Computed values

GGA-PBE gives Ni2MnSb (P42/mmc, no. 131) (remark: not the ground state) a calculated band gap of 0.0 eV. HSE predicts that GaScN2 (P3m1, no. 156) (lattice fixed to that of ScAlN2) has a calculated band gap of 3.6 eV. Experimentally, unstrained CdCl2 (R-3m) has a band gap of 6.4 eV (single crystal, near-normal-incidence reflectance). LDA gives CdCl2 (R-3m) (+2% uniaxial strain along [11-20]) a calculated band gap of 3.3 eV. When Ag2Te (P21/c) is measured, the band gap is 0.03 eV (p-type sample, from transport analysis assuming acoustic phonon scattering (r = 0)). AM05 gives Ag2Te (Fm-3m, no. 225) (lattice fixed to that of K2Te) a calculated band gap of 0.0 eV. GFN1-xTB (tight binding) predicts that a 2D form of Si3C5 (isotropic in-plane strain of +0.8%) has a calculated band gap of 0.0 eV. GGA-PBEsol predicts that Ta2LiNaO4 (P-3m1, no. 164) (under biaxial strain of +1.6% in the (0001) plane, other dimensions fixed) has a calculated band gap of 1.2 eV. When MoTe2 (P63/mmc) at ambient pressure is measured, the band gap is 0.94 eV (room-temperature photoluminescence). rev-vdW-DF2 gives 2H-MoTe2 (pressurized to 0.5 GPa) a calculated band gap of 0.7 eV. rev-vdW-DF2 predicts that TiNbRuAl (F-43m) (at 2.5 GPa) has a calculated band gap of 0.0 eV.